Computed values

orthorhombic WP, +0.75% uniaxial strain parallel to [010] by r2SCAN meta-GGA => lattice parameter a 5.731 angstrom, b-axis length 3.294 angstrom, c 6.194 angstrom, crystallographic density D_x 12.20 g/cc, mean nearest-neighbour distance 2.460 angstrom, smallest first-neighbour distance of tungsten 2.460 angstrom; vs measured: WP (MnP-type orthorhombic, Pnma): a = 5.722, b = 3.243, c = 6.211 Å (300 K, Pnma setting, powder X-ray diffraction, on the paper's own axes); unstrained WP (MnP type, Pnma): density = 12.06 g/cm³ (direct density measurement)
C22H12S2 [P21], under an applied pressure of 4 GPa by r2SCAN+D3(BJ) => lattice parameter a 5.860 angstrom, b-axis length 6.739 angstrom, c 15.72 angstrom, crystallographic density D_x 1.823 g/cc, mean nearest-neighbour distance 1.201 angstrom, smallest first-neighbour distance of carbon 1.078 angstrom; vs measured: C22H12S2 (P21): a = 6.187, b = 7.662, c = 16.21 Å (single crystal, 293 K, single-crystal X-ray diffraction, on the paper's own axes)
Sn2AlCo2 [P-3m1] by r2SCAN meta-GGA => lattice parameter a 4.179 angstrom, c 5.228 angstrom, crystallographic density D_x 8.027 g/cc, mean nearest-neighbour distance 2.536 angstrom, smallest first-neighbour distance of tin 2.538 angstrom, maximum distance from Sn to its first-shell neighbors 2.988 angstrom
SnAl5Pd3Ru3 [Cmm2], -1% equibiaxial strain in (001) by r2SCAN meta-GGA => lattice parameter a 4.316 angstrom, b-axis length 12.95 angstrom, c 6.055 angstrom, crystallographic density D_x 8.595 g/cc, mean nearest-neighbour distance 2.577 angstrom, smallest first-neighbour distance of aluminum 2.534 angstrom
TiNbMo2O6 [R3], at 10 GPa by r2SCAN meta-GGA => lattice parameter a 4.860 angstrom, c 15.54 angstrom, crystallographic density D_x 6.718 g/cc, mean nearest-neighbour distance 2.002 angstrom, smallest first-neighbour distance of titanium 1.941 angstrom, maximum distance from Ti to its first-shell neighbors 2.064 angstrom
Ge2H12B2N2 [P21/c], under an applied pressure of 2 GPa by r2SCAN+rVV10 => lattice parameter a 4.278 angstrom, b-axis length 7.085 angstrom, c 10.80 angstrom, crystallographic density D_x 2.288 g/cc, mean nearest-neighbour distance 1.253 angstrom, smallest first-neighbour distance of boron 1.212 angstrom
ZnCuS2O8 [C2/m] by HSE06 hybrid DFT => lattice parameter a 7.861 angstrom, b-axis length 5.243 angstrom, c 6.639 angstrom, crystallographic density D_x 3.900 g/cc, mean nearest-neighbour distance 1.548 angstrom, conventional unit-cell parameter β 92.18 deg
Zn3Fe3Sc6BC2 [C2/m] by r2SCAN meta-GGA => lattice parameter a 9.754 angstrom, b-axis length 6.473 angstrom, c 7.434 angstrom, crystallographic density D_x 4.836 g/cc, mean nearest-neighbour distance 2.217 angstrom, conventional unit-cell parameter β 102.1 deg
Ag2AuPt [R-3m], -1.2% uniaxial strain parallel to [0001] by r2SCAN meta-GGA => lattice parameter a 2.852 angstrom, c 28.29 angstrom, crystallographic density D_x 15.19 g/cc, mean nearest-neighbour distance 2.844 angstrom, smallest first-neighbour distance of silver 2.841 angstrom, maximum distance from Ag to its first-shell neighbors 2.911 angstrom
CdBaAsF [P4/nmm] by DFT (PBEsol) => lattice parameter a 4.387 angstrom, c 9.451 angstrom, crystallographic density D_x 6.276 g/cc, mean nearest-neighbour distance 2.705 angstrom, smallest first-neighbour distance of barium 2.640 angstrom, maximum distance from Ba to its first-shell neighbors 2.640 angstrom; vs measured: a = 4.401 Å (powder)
CuAg7 [R-3m] by r2SCAN meta-GGA => lattice parameter a 2.884 angstrom, c 55.44 angstrom, crystallographic density D_x 10.21 g/cc, mean nearest-neighbour distance 2.809 angstrom, smallest first-neighbour distance of copper 2.682 angstrom, maximum distance from Cu to its first-shell neighbors 2.884 angstrom
Sn8Rh4LaCa3 [Cm], under an applied pressure of 1 GPa by r2SCAN meta-GGA => lattice parameter a 8.757 angstrom, b-axis length 14.89 angstrom, c 5.899 angstrom, crystallographic density D_x 7.534 g/cc, mean nearest-neighbour distance 2.800 angstrom, smallest first-neighbour distance of lanthanum 3.030 angstrom
IrRuNb2O8 [Imm2], +1.5% equibiaxial strain in (001) by r2SCAN meta-GGA => lattice parameter a 6.889 angstrom, b-axis length 6.898 angstrom, c 5.792 angstrom, crystallographic density D_x 7.325 g/cc, mean nearest-neighbour distance 1.981 angstrom, smallest first-neighbour distance of niobium 1.921 angstrom
Pt2SnSSe5 [P3m1], +2% equibiaxial strain in (0001) by r2SCAN+D3(BJ) => lattice parameter a 3.805 angstrom, c 16.11 angstrom, crystallographic density D_x 7.693 g/cc, mean nearest-neighbour distance 2.569 angstrom, smallest first-neighbour distance of tin 2.619 angstrom, maximum distance from Sn to its first-shell neighbors 2.704 angstrom
cubic Li2S by DFT (PBEsol) => lattice parameter a 5.655 angstrom, crystallographic density D_x 1.688 g/cc, mean nearest-neighbour distance 2.449 angstrom, shortest interatomic distance involving Li 2.449 angstrom; vs measured: a = 5.71 Å (fluorite, X-ray diffraction), density = 1.64 g/cm³ (cubic, 298 K)
Nb2KRbO6 [Amm2] by HSE06 hybrid DFT => lattice parameter a 7.900 angstrom, b-axis length 5.794 angstrom, c 5.835 angstrom, crystallographic density D_x 5.053 g/cc, mean nearest-neighbour distance 2.057 angstrom
TaC [P63/mmc] by r2SCAN meta-GGA => lattice parameter a 3.702 angstrom, c 4.408 angstrom, crystallographic density D_x 12.25 g/cc, mean nearest-neighbour distance 2.137 angstrom; vs measured: TaC (Fm-3m): density = 14.3 g/cm³ (298 K)
CoCu [Pmma], at 20 GPa by DFT (PBEsol) => lattice parameter a 3.967 angstrom, b-axis length 2.367 angstrom, c 4.278 angstrom, crystallographic density D_x 10.13 g/cc, mean nearest-neighbour distance 2.351 angstrom, mean bond length between the Cu site and its 12 nearest neighbours 2.427 angstrom
TiCu2Al [Fm-3m] by r2SCAN meta-GGA => lattice parameter a 5.983 angstrom, crystallographic density D_x 6.262 g/cc, mean nearest-neighbour distance 2.591 angstrom, smallest first-neighbour distance of titanium 2.591 angstrom, maximum distance from Ti to its first-shell neighbors 2.591 angstrom; vs measured: a = 6.024 Å
ringwoodite (Mg2SiO4) by DFT (PBEsol) => lattice parameter a 8.077 angstrom, crystallographic density D_x 3.547 g/cc, mean nearest-neighbour distance 1.785 angstrom; vs measured: a = 8.076 Å (γ (spinel), 300 K, X-ray diffraction), density = 3.56 g/cm³ (spinel, 298 K)
MnAlSi [Pnma] by HSE06 hybrid DFT => lattice parameter a 5.979 angstrom, b-axis length 3.005 angstrom, c 7.825 angstrom, crystallographic density D_x 5.197 g/cc, mean nearest-neighbour distance 2.421 angstrom
RuCo3CuAl3 [P4mm] by r2SCAN meta-GGA => lattice parameter a 3.001 angstrom, c 10.95 angstrom, crystallographic density D_x 7.117 g/cc, mean nearest-neighbour distance 2.470 angstrom
GaIn4AsSb4 [Imm2], -1.6% equibiaxial strain in (001) by r2SCAN meta-GGA => lattice parameter a 4.452 angstrom, b-axis length 4.453 angstrom, c 32.35 angstrom, crystallographic density D_x 5.651 g/cc, mean nearest-neighbour distance 2.726 angstrom, smallest first-neighbour distance of arsenic 2.675 angstrom
Al4SrBaS8 [C222], +2% equibiaxial strain in (100) by HSE06 hybrid DFT => lattice parameter a 5.890 angstrom, b-axis length 10.99 angstrom, c 11.07 angstrom, crystallographic density D_x 2.731 g/cc, mean nearest-neighbour distance 2.395 angstrom, smallest first-neighbour distance of strontium 3.189 angstrom
RuSrBa2O6 [I4/m] by r2SCAN meta-GGA => lattice parameter a 5.980 angstrom, c 8.703 angstrom, crystallographic density D_x 5.969 g/cc, mean nearest-neighbour distance 2.137 angstrom
Al2In3N4Sb [R3m] by r2SCAN meta-GGA => lattice parameter a 3.536 angstrom, c 46.04 angstrom, crystallographic density D_x 5.758 g/cc, mean nearest-neighbour distance 2.116 angstrom, smallest first-neighbour distance of nitrogen 1.830 angstrom, maximum distance from N to its first-shell neighbors 2.266 angstrom
Ga4Si2TeSe [I-4], under an applied pressure of 2 GPa by HSE06 hybrid DFT => lattice parameter a 5.745 angstrom, c 11.55 angstrom, crystallographic density D_x 4.718 g/cc, mean nearest-neighbour distance 2.434 angstrom, smallest first-neighbour distance of silicon 2.368 angstrom, maximum distance from Si to its first-shell neighbors 2.388 angstrom
orthorhombic BaSi2 by r2SCAN meta-GGA => lattice parameter a 9.048 angstrom, b-axis length 6.751 angstrom, c 11.60 angstrom, crystallographic density D_x 3.627 g/cc, mean nearest-neighbour distance 2.732 angstrom; vs measured: a = 8.92, b = 6.75, c = 11.57 Å (diffraction, on the paper's own axes), density = 3.68 g/cm³ (orthorhombic BaSi2 type)
BSiPN4 [R3] by HSE06 hybrid DFT => lattice parameter a 4.567 angstrom, c 13.53 angstrom, crystallographic density D_x 2.567 g/cc, mean nearest-neighbour distance 1.491 angstrom
W2N3 [P63/mmc], at 4.5 GPa by r2SCAN+D3(BJ) => lattice parameter a 2.876 angstrom, c 14.93 angstrom, crystallographic density D_x 12.72 g/cc, mean nearest-neighbour distance 2.038 angstrom, smallest first-neighbour distance of tungsten 1.997 angstrom, maximum distance from W to its first-shell neighbors 2.205 angstrom; vs measured: W2N3 (P63/mmc) at ambient pressure: a = 2.89, c = 15.286 Å
FeMn2Si [F-43m] by DFT (PBEsol) (remark: doubtful) => lattice parameter a 5.553 angstrom, crystallographic density D_x 7.519 g/cc, mean nearest-neighbour distance 2.404 angstrom; vs measured: a = 5.672 Å (polycrystal, 295 K, X-ray diffraction)
AuYSrS3 [P21/m] by DFT (PBEsol) => lattice parameter a 8.044 angstrom, b-axis length 3.951 angstrom, c 8.830 angstrom, crystallographic density D_x 5.737 g/cc, mean nearest-neighbour distance 2.657 angstrom, conventional unit-cell parameter β 104.3 deg